With r2SCAN, we obtain for SrO2 (space group #139) (remark: without LO-TO splitting) a highest zone-center phonon frequency of 928 cm⁻¹. Experiment gives it a highest zone-centre phonon of 865 cm⁻¹ (powder, Raman).
With r2SCAN, we obtain for Ba7GeB6O18 (space group #148) (remark: without LO-TO splitting) a highest zone-center phonon frequency of 1309 cm⁻¹.
With r2SCAN+rVV10, we obtain for SO2Cl2 (space group #43) (remark: has imaginary modes; without LO-TO splitting) a highest zone-center phonon frequency of 1421 cm⁻¹.
Calculations on Aurivillius-phase Ta2Bi2SrO9 (space group #36) with r2SCAN (remark: without LO-TO splitting) yield a highest zone-center phonon frequency of 922 cm⁻¹.
Calculations on ScAgSe2 (space group #19) with r2SCAN (remark: without LO-TO splitting) yield a highest zone-center phonon frequency of 264 cm⁻¹.
With r2SCAN, we obtain for Sc2Cu2Sr3O5Se2 (space group #139) (remark: without LO-TO splitting) a highest zone-center phonon frequency of 748 cm⁻¹.
With r2SCAN, we obtain for FeAsO (space group #14) (remark: has imaginary modes; without LO-TO splitting) a highest zone-center phonon frequency of 464 cm⁻¹.
With r2SCAN+U+rVV10, we obtain for MoO5P (space group #85) (remark: without LO-TO splitting) a highest zone-center phonon frequency of 1142 cm⁻¹.
Calculations on Ba3B6O13H2 (space group #7) with r2SCAN (remark: without LO-TO splitting) yield a highest zone-center phonon frequency of 3432 cm⁻¹.
With r2SCAN+U, we obtain for FeTa2O6 (space group P42/mnm) (remark: without LO-TO splitting) a highest zone-center phonon frequency of 890 cm⁻¹.
With r2SCAN+U, we obtain for cubic MnRbF3 (remark: without LO-TO splitting) a highest zone-center phonon frequency of 380 cm⁻¹. As measured, MnRbF3 (Pm-3m) has a highest zone-centre phonon of 379 cm⁻¹ (at room temperature, by infrared reflectivity, on a single crystal).
With r2SCAN, we obtain for K2NaAlO3 (space group Cmme) (remark: without LO-TO splitting) a highest zone-center phonon frequency of 806 cm⁻¹.
Calculations on itsiite (CaBa2Si4B2O14) with r2SCAN (remark: without LO-TO splitting) yield a highest zone-center phonon frequency of 1130 cm⁻¹.
Calculations on MgBaO2 (space group #129) with r2SCAN (remark: without LO-TO splitting) yield a highest zone-center phonon frequency of 550 cm⁻¹.
Calculations on TlK2RbI4 (space group #10) with r2SCAN+rVV10 (remark: without LO-TO splitting) yield a highest zone-center phonon frequency of 124 cm⁻¹.
With r2SCAN+rVV10, we obtain for ZrInCuTeSe2 (space group #63) (remark: has imaginary modes; without LO-TO splitting) a highest zone-center phonon frequency of 223 cm⁻¹.
With r2SCAN+rVV10, we obtain for Al2BaAs2 (space group #14) (remark: without LO-TO splitting) a highest zone-center phonon frequency of 387 cm⁻¹.
With r2SCAN+rVV10, we obtain for Ag2BaGeTeS3 (space group #1) (remark: without LO-TO splitting) a highest zone-center phonon frequency of 386 cm⁻¹.
With r2SCAN, we obtain for Ta3PrO9 (space group #11) (remark: has imaginary modes; without LO-TO splitting) a highest zone-center phonon frequency of 962 cm⁻¹.
Calculations on Mo2Y5O12 (space group #5) with r2SCAN+U (remark: has imaginary modes; without LO-TO splitting) yield a highest zone-center phonon frequency of 795 cm⁻¹.
With r2SCAN+rVV10, we obtain for In3SbSe6 (space group #11) (remark: has imaginary modes; without LO-TO splitting) a highest zone-center phonon frequency of 214 cm⁻¹.
Calculations on Pr4NS3Cl3 (space group #186) with r2SCAN (remark: without LO-TO splitting) yield a highest zone-center phonon frequency of 510 cm⁻¹.
With r2SCAN, we obtain for Sc3CSb (space group #221) (remark: has imaginary modes; without LO-TO splitting) a highest zone-center phonon frequency of 507 cm⁻¹.
With r2SCAN+rVV10, we obtain for Ca6Se5S (space group #12) (remark: without LO-TO splitting) a highest zone-center phonon frequency of 264 cm⁻¹.
With r2SCAN+rVV10, we obtain for C6H8KN5O2 (space group #15) (remark: without LO-TO splitting) a highest zone-center phonon frequency of 3381 cm⁻¹.
Calculations on Ag4BaBr6 (space group #121) with r2SCAN+rVV10 (remark: has imaginary modes; without LO-TO splitting) yield a highest zone-center phonon frequency of 181 cm⁻¹.
With r2SCAN, we obtain for MgTi2O2(PO4)2 (space group P21/c) (remark: without LO-TO splitting) a highest zone-center phonon frequency of 1161 cm⁻¹.
Calculations on CaYO4B (space group #62) with r2SCAN (remark: without LO-TO splitting) yield a highest zone-center phonon frequency of 1345 cm⁻¹.
With r2SCAN, we obtain for Mo3Y2O12 (space group #113) (remark: without LO-TO splitting) a highest zone-center phonon frequency of 997 cm⁻¹.
Calculations on ZrCrCuS4 (space group #8) with r2SCAN (remark: without LO-TO splitting) yield a highest zone-center phonon frequency of 387 cm⁻¹.
With r2SCAN+U, we obtain for RuMnCaO6 (space group #149) (remark: without LO-TO splitting) a highest zone-center phonon frequency of 706 cm⁻¹.
Calculations on Cr2CuSrO8 (space group #2) with r2SCAN (remark: without LO-TO splitting) yield a highest zone-center phonon frequency of 952 cm⁻¹.